DFT results

Formula & Space group & System & observed & Functional & Remark & Result \\
\hline
In1 Na1 S2 & R-3m & - & band gap 2.3 eV & an optimally tuned hybrid with spin-orbit coupling & - & calculated band gap 3.2 eV \\
(001) Ge1 V1 Zr1 surface & P4/nmm & sites: 2 & - & RPA, on RPBE's structures & - & ΔE_ads of CO at the RPA level -1.46 eV \\
(20-25) Ge1 La2 Rh3 surface & R-3m & - & - & r2SCAN meta-GGA & perhaps lowered by a distortion & surface energy per unit area 1.1 J m-2 \\
Cd4Te3S & P-4m2 & - & - & r2SCAN+rVV10 & - & volume 32 Å^3/atom \\
Ag1 Ca2 Si2 & C2/m & - & - & r2SCAN meta-GGA & - & volume 22 Å^3/atom \\
C2 F1 K1 O6 Pb2 & P63/mmc & - & - & derived from HSE06, and from the study of self-trapping (r2SCAN+rVV10, with the carrier's self-interaction removed), with any spin-orbit correction & - & calculated band gap (including any spin-orbit correction) minus the self-trapped hole level depth 2.04 eV \\
Bi6 O8 S1 & R-3 & - & - & r2SCAN meta-GGA & no self-trapped carrier was found & stabilization energy due to electron self-trapping 0.00 eV; small electron polaron binding energy on a metal or metalloid site 0.00 eV \\
Al1 B4 Cr2 V1 & Pmmm & - & - & r2SCAN meta-GGA & - & total magnetic moment per atom 0.0 μB per atom \\
Zn2TiO4 & P4322 & - & formation enthalpy -1649.8 kJ/mol (tetragonal, 298 K) & r2SCAN meta-GGA & - & formation energy per atom -2.4 eV/atom \\
Be1 Hg2 Te3 & Cc & - & - & the study of doping limits (r2SCAN+rVV10, against HSE06's band edges) & - & p-type dopability limit above the valence band edge -0.44 eV; n-type dopability limit below the conduction-band minimum (CBM) 0.32 eV; lower of the n-type and p-type doping limits -0.44 eV \\
(221) AuCu3-type YSn3 surface & Pm-3m & - & - & r2SCAN meta-GGA & - & WF 3.9 eV \\
(100) B1 Ta4 Zn1 surface & P4/mcc & - & - & r2SCAN meta-GGA & - & WF 4.3 eV \\
(01-12) Al3 Cu6 Zn1 surface & P3m1 & - & - & r2SCAN meta-GGA & - & surface energy per unit area 0.5 J m-2 \\
Ag5 Ca1 In1 & I-4m2 & - & - & r2SCAN meta-GGA & - & volume 20 Å^3/atom \\
As1 Be1 P1 Si1 & Cc & - & - & HSE06 hybrid DFT & - & calculated band gap 1.7 eV \\
Ge1 Li1 Zr1 & P4/nmm & - & - & r2SCAN meta-GGA & - & density 5.38 g cm⁻³; E_compound − E_competing phases 7 meV per atom; cohesive energy E_c 4.38 eV/atom; total density of states (TDOS) at E_F 0.48 per eV per atom \\
1T-PdSe2 & P-3m1 & - & - & r2SCAN meta-GGA & - & incompressibility 49 GPa \\
Cs2 Hg1 Si1 Te4 & I-42m & - & - & r2SCAN+rVV10 & - & incompressibility 20 GPa \\
(100) Sb3 Sc4 surface & I-43d & - & - & BEEF-vdW, on RPBE's structures & - & energy of adsorption E_ad of oxygen at the BEEF-vdW level -3.87 eV \\
Ag5 Cd5 Li2 & P3m1 & - & - & r2SCAN+rVV10 & - & total magnetic moment per atom 0.0 μB per atom \\
RbC4O3N2H4Br & P21/c & - & volume 13.48 Å³/atom (293 K, diffraction) & r2SCAN meta-GGA & - & volume 14 Å^3/atom \\
Bi2 Mo1 O6 & Cmce & - & - & G0W0@r2SCAN (with r2SCAN's spin-orbit coupling added) & - & calculated smallest direct gap from G0W0 with spin-orbit coupling 1.07 eV; calculated minimum direct gap minus fundamental gap from G0W0 with spin-orbit coupling 0.00 eV \\
A15 Nb3Sn & Pm-3n & (100) surface & - & the study of adsorption in BEEF-vdW (on RPBE's structures) & - & standard deviation of the hydrogen adsorption energy over the BEEF-vdW ensemble 0.06 eV; standard deviation σ_BEEF of the binding energy of adsorbed OH 0.23 eV; BEEF-vdW error estimate for the adsorption energy of H relative to that of OH 0.21 eV \\
Zn3SeS2 & Imm2 & (132) surface & - & r2SCAN meta-GGA & - & surface energy per unit area 0.5 J m-2 \\
Ag16 Ca1 Ge8 Mg7 O32 & I-4 & - & - & r2SCAN meta-GGA & - & density 5.64 g cm⁻³; E_compound − E_competing phases 57 meV per atom; cohesive energy E_c 4.31 eV/atom \\
O3 Si1 Zn1 & Ibam & - & - & HSE06 hybrid DFT & - & calculated band gap 5.4 eV \\
(001) Al8 B16 Bi7 Fe1 O48 surface & C2 & - & - & r2SCAN meta-GGA & - & surface energy per unit area 0.9 J m-2 \\
(100) Fe1 La17 O36 Sn6 surface & P1 & - & - & r2SCAN meta-GGA & may be polar & surface energy per unit area 0.8 J m-2 \\
Ba2P2O7 & Pnma & (011) surface & - & r2SCAN+rVV10 & - & surface energy per unit area 0.7 J m-2 \\
S1 Si1 Te1 & P21/c & Ni_i & - & r2SCAN+rVV10, against HSE06's band edges & - & donor depth below E_c 2.18 eV; deepest defect level measured from the nearest band edge 0.49 eV \\
(321) B2 LaAg surface & - & - & - & r2SCAN meta-GGA & - & WF 2.8 eV \\
(10-1) As1 C3 F8 N3 surface & C2/c & - & - & r2SCAN+rVV10 & - & surface energy per unit area 0.1 J m-2 \\